Computed values

ScI3 (space group P63/m)
functional: HISS
calculated band gap: 3.18 eV

C28H20N2O2S2 (space group P21/c), external pressure of 0.5 GPa
functional: r2SCAN+D3(BJ)
average volume per atom: 9.5 Å3/atom
experiment: C28H20N2O2S2 (P21/c) at ambient pressure: volume = 10.08 Å³/atom (123 K, diffraction)

HfZr2S3Se3 (space group R3)
functional: EV93
median optical transition energy E_med: 3.512 eV

Ca3NbAu4 (space group P4/mmm)
functional: HSE06 hybrid DFT
mean density of states in a window of roughly ±0.2 eV centred on EF: 0.664 states/eV per atom
c11: 82.45 GPa
c12: 65.73 GPa
c13: 52.98 GPa
c33: 106.5 GPa
c44: -3.35 GPa

Al5N2PAs2 (space group R3m)
functional: MACE-MPA-0 (machine-learned potential)
remark: without LO-TO splitting
ω_max(Γ): 701 cm^-1

Rb2SBr4 (space group I4/mmm), [100], [001] shear strain component = +1.5%
functional: HSE06 hybrid DFT
⟨dNN⟩: 2.801 Å
shortest Rb nearest-neighbour distance: 3.559 Å
maximum first-shell Rb–neighbour separation r_max: 3.596 Å

InCoS2 (space group R-3m), on the lattice of AuCoS2
functional: DFT-LDA
bulk modulus: 155 GPa

Sr2TiNbO6 (space group I4/m)
functional: optPBE-vdW
enthalpy of formation: -3.29 eV per atom

Sr3Bi2S6 (space group R-3m)
functional: DFT-LDA
directional harmonic mean hole mass ⟨1/mh*⟩⁻¹: 2.596 m₀

Ba3AlO4F (space group I4/mcm)
functional: HSE06 hybrid DFT
average volume per atom: 16.7 Å3/atom

LaLuCu2Ni2 (space group P-3m1)
functional: PET-OMat-S (machine-learned potential)
average volume per atom: 18.3 Å3/atom

Ca2Zn4AlSn3 (space group C222)
functional: DFT-LDA
remark: doubtful
mean density of states in a window of roughly ±0.2 eV centred on EF: 0.232 states/eV per atom

HfFeAl5 (space group P4/mmm), at 10 GPa
functional: HSE06 hybrid DFT
calculated band gap: 0.00 eV

TiNb2Pb (space group P42/mmc)
functional: PBEsol+SOC
mean density of states in a window of roughly ±0.2 eV centred on EF: 1.596 states/eV per atom
highest spin magnetic moment among all atomic sites: 0.147 Bohr magnetons
largest magnitude of the atomic orbital moment μL: 0.006 Bohr magnetons

TiSe (space group Pnma), +1.6% [001] uniaxial strain
functional: DFT (PBEsol)
mean density of states in a window of roughly ±0.2 eV centred on EF: 0.555 states/eV per atom
strain-induced change in total energy: 1.464 meV atom⁻¹
uniaxial stress (tension positive): 1.766 GPa

Nb3Sb (space group Pm-3n)
functional: DFT (PBEsol)
average volume per atom: 17.9 Å3/atom
experiment: volume = 18.24 Å³/atom (diffraction)